We ran DFT-PBEsol on LaScAl<sub>2</sub>O<sub>6</sub> in Imm2, no. 44 (under an applied pressure of 1.5 GPa) and found that its volume per atom is 10.1 A^3/atom.
When K2AgFeH6 in P4/mmm is calculated with DFT-PBE, the volume per atom is 12.3 A^3/atom.
When AlB<sub>3</sub>N<sub>4</sub> in Pmm2, no. 25 (under an applied pressure of 3 GPa) is calculated with MACE-MPA-0+D3(BJ) (machine-learned potential), the volume per atom is 9.4 A^3/atom.
In experiments on unstrained AgIn2 (I4/mcm), the volume is 22.17 Å³/atom (diffraction). We ran PET-OMAD-S (machine-learned potential) on φ-AgIn2 in I4/mcm (+0.8% biaxial strain in the (001) plane) and found that its volume per atom is 21.9 A^3/atom.
Experiment gives Nb (Im-3m) a volume of 18.07 Å³/atom (diffraction). We ran MACE-MPA-0 (machine-learned potential) on Nb in Im-3m, no. 229 and found that its volume per atom is 18.2 A^3/atom.
We ran DFT-PBE on GaAlP<sub>2</sub> in P-4m2, no. 115 and found that its volume per atom is 20.9 A^3/atom.
When CuPt-ordered InGaSb2 in R3m is calculated with DFT-PBEsol, the volume per atom is 31.6 A^3/atom.
When FeCo<sub>3</sub>PtNi<sub>3</sub> in P-4m2, no. 115 (uniaxially strained by -0.8% along [001]) is calculated with DFT-PBEsol, the volume per atom is 11.1 A^3/atom.